First-principles data

hafnium zirconium titanium selenide (HfZrTiSe6) [P312, No. 149], at 2 gigapascals by r2SCAN+D3(BJ) → lattice constant a 6.345 Å, c 5.936 Å, density ρ 6.349 g/cc, mean NN distance 2.585 Å, minimum first-shell distance around Ti 2.566 Å, distance from Ti to its farthest first-shell neighbor 2.566 Å
barium titanium niobium oxide (Ba2TiNbO6) [Fm-3m, No. 225] by MACE-MPA-0 (machine-learned potential) (remark: without LO-TO splitting) → highest phonon wavenumber at q = 0 (without LO–TO splitting) 608 cm^-1
calcium gold zinc germanide (CaAuZn2Ge) [I4mm, No. 107] by r²SCAN → c-axis resistivity scaling figure of merit (ρ0λ) 10.86 10⁻¹⁶ Ω m²
yttrium titanium phosphide (YTiP2) [R-3m, No. 166] by LDA → N(E) within ~0.2 eV of EF 0.513 states/eV per atom, ⟨vF⟩ 4.360 10⁵ m/s
RuCuBi2O6 [R3], at 2 GPa by r²SCAN (remark: not the ground state) → net magnetization 0.30 μ_B/atom
barium strontium gallium oxide (BaSr2GaO) [P4/mmm, No. 123] by PBEsol → basal-plane ρλ 18.39 10⁻¹⁶ Ω m², c-axis resistivity scaling figure of merit (ρ0λ) 27.68 10⁻¹⁶ Ω m², Poisson's ratio (Hill) 0.248, speed of sound (longitudinal, polycrystalline) 3.908 km s⁻¹, transverse acoustic velocity vT in polycrystalline form 2.262 km s⁻¹, Debye temperature ΘD from the average sound velocity 247.6 K
Zr-Co compound Zr2Co [I4/mmm, No. 139] by r²SCAN → calculated Eg 0.00 eV; vs measured: Zr2Co (I4/mcm): band gap 0 eV (a metal, no gap)
barium iron lead oxide (Ba3Fe2PbO9) [P-3m1, No. 164] by PBEsol (remark: not the ground state) → net magnetization 0.49 μ_B/atom
zirconium ruthenium carbide (ZrRu3C) [Pm-3m, No. 221] by PBEsol (remark: without LO-TO splitting) → highest phonon wavenumber at q = 0 (without LO–TO splitting) 542 cm^-1
Mg-Hf-Au compound MgHfAu2 [Fm-3m, No. 225] by PBEsol → C44 62.42 GPa, Poisson's ratio (Hill) 0.366, speed of sound (longitudinal, polycrystalline) 3.727 km s⁻¹, transverse acoustic velocity vT in polycrystalline form 1.716 km s⁻¹, Debye temperature ΘD from the average sound velocity 219.6 K
Ag2Sn3 [P-3m1] by PBEsol → lowest optical-branch frequency at the BZ center (negative for an imaginary mode) 50.85 cm^-1
InAl3P2Sb2 [Cm] by r²SCAN → In-site bond length averaged over the 4 nearest neighbours 2.677 Å